{"compound": "Ga5P3As2", "space_group": "I-4m2, tetragonal", "system": "on the lattice of In5P3As2", "method": "PBEsol", "calculated bandgap [eV]": 0.00, "measured": "unstrained GaAs0.4P0.6 (alloy, F-43m): band gap = 2.1 eV (300 K)"}
{"compound": "FrPtCl5F", "space_group": "Cm, monoclinic", "method": "PBEsol", "average F nearest-neighbor distance [angstrom]": 1.968, "average Cl nearest-neighbor distance [angstrom]": 2.291}
{"compound": "LaPtAl3", "space_group": "I4mm, tetragonal", "method": "r²SCAN", "ρ [g/cm^3]": 6.750, "average distance from each atom to its closest neighbor [angstrom]": 2.630, "a-axis lattice constant [angstrom]": 4.362, "unit-cell edge length c [angstrom]": 10.73, "mean distance between the lanthanum site and the 16 closest atoms [angstrom]": 3.395}
{"compound": "MgZr2C", "space_group": "R3m, rhombohedral", "system": "on the lattice of MgTi2C", "method": "r2SCAN-L", "average DOS within approximately ±0.2 eV of the Fermi level [states/eV per atom]": 0.742, "average Fermi velocity [10⁵ m/s]": 2.750}
{"compound": "YIrSi3", "space_group": "I4mm", "method": "PET-OMat-S (machine-learned potential)", "formation energy per atom [eV per atom]": -0.79}
{"compound": "Mg2Y3Sc", "space_group": "P4/mmm, tetragonal", "system": "+3% uniaxial strain along [100], other dimensions held", "method": "r²SCAN", "average distance from each atom to its closest neighbor [angstrom]": 3.355, "shortest Y–X distance (X in the first shell) [angstrom]": 3.348, "first-shell Y bond distance (max.) [angstrom]": 4.166}
{"compound": "CaCdGa3", "space_group": "I-4m2", "method": "LDA", "average DOS within approximately ±0.2 eV of the Fermi level [states/eV per atom]": 0.226}
{"compound": "Nb2PtSi2", "space_group": "Immm, orthorhombic", "method": "SCAN", "average volume per atom [Å3/atom]": 15.1}
{"compound": "MgScPtZn", "space_group": "F-43m", "method": "PBEsol", "wavenumber of the lowest-lying optical phonon at the Brillouin zone centre (negative if imaginary) [cm^-1]": 90.64, "λ_ep": 0.418, "300 K electron mean free path [nm]": 6.404}
{"compound": "Pb4CdSnTe6", "space_group": "P-3m1, trigonal", "method": "HSE06", "calculated lowest direct bandgap [eV]": 0.979}
{"compound": "Ir2In2B", "space_group": "Immm, orthorhombic", "system": "at 1.5 GPa", "method": "HSE12", "average volume per atom [Å3/atom]": 15.6}
{"compound": "NaO", "space_group": "P63/mmc, hexagonal", "system": "at 1.5 GPa", "method": "SevenNet-0 (machine-learned potential)", "average volume per atom [Å3/atom]": 12.5, "measured": "NaO (P-62m) at ambient pressure: volume = 12.40 Å³/atom (diffraction)"}
{"compound": "B3AlN3As", "space_group": "Cm, monoclinic", "method": "HISS", "remark": "doubtful", "calculated bandgap [eV]": 0.86}
{"compound": "ZnTiN2", "space_group": "I-42d, tetragonal", "method": "WC", "effective mass of electrons [m0]": 0.72}
{"compound": "K4TeSe", "space_group": "P4/mmm", "system": "on the lattice of Rb4TeSe", "method": "vdW-DF3-opt2", "remark": "without LO-TO splitting", "ω_max(Γ) [cm^-1]": 130}
{"compound": "Al2PSbO8", "space_group": "Cmmm, orthorhombic", "method": "PBEsol", "static dielectric constant κ": 12.3}